First-principles data

We ran HSE06 on SbAlPAs (space group P-4m2, no. 115) and found that its calculated band gap is 0.00 eV.
We ran RS-DDH on CZSiS (space group Pmn21, no. 31) and found that its calculated band gap is 2.67 eV. Experimentally, Cu2ZnSiS4 (Pmn21) has a band gap of 3.1 eV (wurtz-stannite, indirect, E parallel to c, extrapolated to 0 K).
When epsilon-Bi2O3 (space group Pccn) (+3% biaxial strain in the (100) plane, other dimensions held) is calculated with DD-r²SCANH, the calculated band gap is 4.03 eV. As measured, unstrained Bi2O3 (α, monoclinic, P21/c) has a band gap of 2.85 eV.
We ran HISS on InAl3P3As (space group Pmm2, no. 25) (+0.75% biaxial strain in the (001) plane) and found that its calculated band gap is 2.41 eV.
When Al5B2P2Sb5 (space group R3m, no. 160) is calculated with r2SCAN, the calculated band gap is 0.00 eV.
We ran HSE06 on CuIn2PSe2 (space group I-4m2, no. 119) and found that its calculated band gap is 0.85 eV.
We ran LC-ωPBE on Ba2CuAgO8 (space group P1, no. 1) and found that its calculated band gap is 7.80 eV.
We ran LDA on SnZnSe2 (space group R3m, no. 160) (at 4 GPa) and found that its calculated band gap is 0.15 eV.
When stannite copper cadmium germanium selenide (space group I-42m, no. 121) (-0.8% uniaxial strain along [100]) is calculated with HSE12s, the calculated band gap is 1.17 eV. Measurements on unstrained Cu2CdGeSe4 (I-42m) find a band gap of 1.29 eV (300 K).
When CuCd2InSe4 (space group Cm, no. 8) (+2% biaxial strain in the (010) plane) is calculated with HSE06, the calculated band gap is 0.56 eV. As measured, unstrained CuCd2InSe4 (alloy, F-43m) has a band gap of 1.05 eV.
We ran HSE06 on AlN (space group Fm-3m) and found that its calculated band gap is 6.07 eV. In the lab, AlN (2H, P63mc) shows a band gap of 6.05 eV (direct).
When Si3CGe2 (space group I-4m2, no. 119) (-3.6% uniaxial strain along [110], other dimensions held) is calculated with r²SCAN+rVV10, the calculated band gap is 0.00 eV.
We ran DSH+SOC on strontium diiodide (space group R-3m, no. 166) and found that its calculated band gap is 5.88 eV.
When WPtAg (space group P4/nmm, no. 129) (-2.4% biaxial strain in the (001) plane) is calculated with HSEsol, the calculated band gap is 0.00 eV.
When Sc3Ir2Ag (space group Cmmm) is calculated with HSE06, the calculated band gap is 0.00 eV.
We ran HSE06 on YOsH6 (space group R-3m, no. 166) and found that its calculated band gap is 0.00 eV.